hexagonal AuCu₅ [P6̄2m]; r2SCAN; bulk modulus B_0: 159 GPa
orthorhombic BaGaMg₄ [Pmma]; r2SCAN; bulk modulus B_0: 30 GPa
rhombohedral Hf₃N₈NbZr₃ [R3̄m]; r2SCAN; bulk modulus B_0: 246 GPa
rhombohedral Cr₃GaTe₈V [R3m]; r²SCAN+rVV10; bulk modulus B_0: 45 GPa
cubic BiO₈Sr₆ [Fm3̄m]; r2SCAN; bulk modulus B_0: 86 GPa
tetragonal AuTaTi [P4/nmm]; r2SCAN; bulk modulus B_0: 169 GPa
Ca3Mn2Si4O14 [C2/c]; r²SCAN+U; bulk modulus B_0: 98 GPa
monoclinic CrSe₆Ta₂ [C2/m]; r²SCAN+rVV10; bulk modulus B_0: 37 GPa
tetragonal Ir₈Nb [I4/mmm]; r2SCAN; bulk modulus B_0: 355 GPa
monoclinic AsBa₄ [Cm]; r²SCAN+rVV10; bulk modulus B_0: 15 GPa
monoclinic TeY₂ [C2/m]; r²SCAN+rVV10; bulk modulus B_0: 58 GPa
trigonal CO₂Zr₆ [P3̄1m]; r2SCAN; bulk modulus B_0: 166 GPa
tetragonal InO₄Sb [I4₁md]; r2SCAN; bulk modulus B_0: 187 GPa
Hf2FePd9 [P4/mmm]; r2SCAN; bulk modulus B_0: 190 GPa
monoclinic IrLiO₆Sr₃ [C2/c]; r2SCAN; bulk modulus B_0: 106 GPa
Mn2AlSi [Pmmm]; r2SCAN; bulk modulus B_0: 115 GPa
monoclinic C₁₄H₁₁Br₂N [P2₁]; r²SCAN+rVV10; bulk modulus B_0: 12 GPa
tetragonal Mg₂ScZr [P4mm]; r2SCAN; bulk modulus B_0: 56 GPa
rhombohedral KSe₂Sm [R3̄m]; r²SCAN+rVV10; bulk modulus B_0: 40 GPa
orthorhombic AgZn₃ [Cmcm]; r2SCAN; bulk modulus B_0: 100 GPa
monoclinic Ag₂CuSr₂ [C2/m]; r2SCAN; bulk modulus B_0: 35 GPa
Ni7GeAs2 [I4/mmm]; r2SCAN; bulk modulus B_0: 184 GPa
tetragonal MgPd₄Sc₅ [P4/mmm]; r2SCAN; bulk modulus B_0: 88 GPa
ScTiCo4Al2 [P4/mmm]; r2SCAN; bulk modulus B_0: 146 GPa
orthorhombic Ba₂InSe₅Ti [Cmc2₁]; r²SCAN+rVV10; bulk modulus B_0: 43 GPa
RbNdMo2O8 [Pbcn]; r2SCAN; bulk modulus B_0: 32 GPa
CoRh6Zn [C2/m]; r2SCAN; bulk modulus B_0: 243 GPa
θ-NTa [P6̄m2]; r2SCAN; bulk modulus B_0: 361 GPa; vs expt.: bulk modulus = 351 GPa (powder, in situ high-pressure X-ray diffraction)
Sb2F13 [P-1]; r²SCAN+rVV10; bulk modulus B_0: 14 GPa
TiMoAl6 [P4/mmm]; r2SCAN; bulk modulus B_0: 134 GPa
hexagonal CrO₂Sn [P6₃/mmc]; r²SCAN+U; bulk modulus B_0: 149 GPa
triclinic BrDyO₄W [P1̄]; r2SCAN; bulk modulus B_0: 54 GPa